DFT results

AlAu₂Zr₃ [Fd3̄m], Cu-for-Au substitution (CuAu), substituted fraction x = 1/8; r2SCAN+D3(BJ); substitution energy: 0.70 eV
Fe₄NiPt₃ [P4/mmm]; GGA-PBEsol; lowest optical phonon at the zone centre (negative if imaginary): 57.36 cm⁻¹
vacancy-ordered double perovskite cesium zirconium chloride, neutral Cs vacancy (VCs), 36-atom simulation cell; DD-PBE0 (remark: doubtful: the k-mesh, or the interpolation on it, may be too coarse); calculated widest gap near the Fermi level: 4.931 eV; vs observed: Cs2ZrCl6 (Fm-3m): optical gap 4.77 eV (nanostructure, UV-visible absorption onset)
Au₄La [I4/mmm]; r²SCAN; elastic constant C33: 138.1 GPa; elastic constant C44: 10.57 GPa; Poisson's ratio (Hill average): 0.427; longitudinal speed of sound in a polycrystal: 2.986 km/s; transverse speed of sound in a polycrystal: 1.064 km/s; elastic Debye temperature: 129.0 K
3R-copper indium oxide, Pd-for-Cu substitution (PdCu), substituted fraction x = 1/7; PBEsol+SOC (remark: doubtful: the moment doesn't fit the electron count, so bands are partly filled on this k-mesh); net spin moment of the cell: 0.759 μB; largest spin moment on one atom: 0.339 μB; largest orbital moment on one atom, in size: 0.013 μB
CrW [Imma], (001) surface plane, 17.0 Å thick; BLYP; work function: 4.08 eV
MgNi6Ga8 [R-3], (0001) surface, 9.6 Å film; r²SCAN; calculated band gap: 0.00 eV
AsIn₆P₅ [C2]; SevenNet-l3i5 (machine-learned potential); bulk modulus: 60 GPa
Mo3S5Se [P3m1], neutral S-on-Se antisite, 36-atom cell; HSE06; calculated widest gap near the Fermi level: 1.142 eV; calculated gap between filled and empty levels: 1.142 eV
AgLa₃Mg₂ [P4/mmm], (101) surface plane, 11.0 Å thick; GGA-PBEsol; surface energy: 0.97 J/m2
As₃In₄P [R3̄m], (112̄0) surface plane, 9.9 Å thick; r²SCAN; density of states within about 0.2 eV of the Fermi level: 0.376 states/eV per atom
Al₂OZr₃ [P4₁32], (001) surface plane, 5.5 Å thick; r²SCAN; surface energy: 1.91 J/m2